Computed values

compound  space group  system  functional  remark  result  lab value
rock-salt strontium telluride  -  -  HSE06@PBE  -  calculated band gap 2.40 eV  smallest direct gap = 3.6 eV (optical spectroscopy)
TiWCN  R3m, no. 160  -  PET-MAD-S 1.6 (machine-learned potential)  -  shear modulus (Hill average) 137.3 GPa; Young's modulus (Hill average) 350.6 GPa; elastic constant C11 421.4 GPa; elastic constant C12 155.9 GPa; elastic constant C13 193.8 GPa; elastic constant C33 435.8 GPa  -
Cu3TaTe4  P-43m  -  GLLB-SC  -  calculated smallest direct gap 2.200 eV  -
InGa3N3Sb  P3m1, no. 156  -1% biaxial strain in the (0001) plane  DFT-LDA  -  calculated band gap 0.00 eV  -
Sc2O2Se  I4/mmm  -  AM05  -  formation energy -3.00 eV/atom  -
Ga3Ge  Pm-3m, no. 221  -  PET-OMat-S (machine-learned potential)  -  formation energy 0.10 eV/atom  -
GeSi2C3  Cm, no. 8  -  rSCAN  doubtful: it includes the strain energy of another functional's geometry  formation energy 0.68 eV/atom  -
In3AlP4  P-43m, no. 215  -  r2SCAN meta-GGA  -  volume 24.3 Å³/atom  -
Al4TiC4  P-3m1, no. 164  +3% uniaxial strain along [1-100]  DFT (PBE)  -  lattice constant a 3.360 Å; lattice constant c 21.51 Å; density 3.285 g/cm³; mean distance to the nearest neighbour 2.021 Å; shortest distance from Al to its first shell of neighbours 1.930 Å; longest distance from Al to its first shell of neighbours 2.224 Å  -
Na2VCS  P-6m2  -  RPBE  -  density of states within about 0.2 eV of the Fermi level 0.602 states/eV per atom; spin polarisation near the Fermi level 34.44 %; largest spin moment on one atom 1.325 μB  -
indium oxychloride  Fddd, no. 70  -  SevenNet-0+D3(BJ) (machine-learned potential)  -  volume 16.2 Å³/atom  -
In3PAs2  P3m1, no. 156  +1% uniaxial strain along [0001]  GFN1-xTB (tight binding)  -  lowest optical phonon at the zone centre (negative if imaginary) 20.69 cm⁻¹  -
HfSn3S8  I-42m, no. 121  -  DFT (PBEsol)  -  formation energy -0.55 eV/atom  -
In2TeS  Fdd2, no. 43  -  PET-MAD-S 1.6 (machine-learned potential)  -  bulk modulus 25 GPa  -
zinc silicon nitride  R-3m, no. 166  +3.6% shear strain between [0001] and [11-20]  r2SCAN meta-GGA  -  mean distance to the nearest neighbour 1.971 Å; shortest distance from Si to its first shell of neighbours 1.914 Å; longest distance from Si to its first shell of neighbours 1.916 Å  -
CsO3Cl  Pnma  +3.6% biaxial strain in the (001) plane, other dimensions held  DFT (PBEsol)  -  electron effective mass 2.26 m_e  -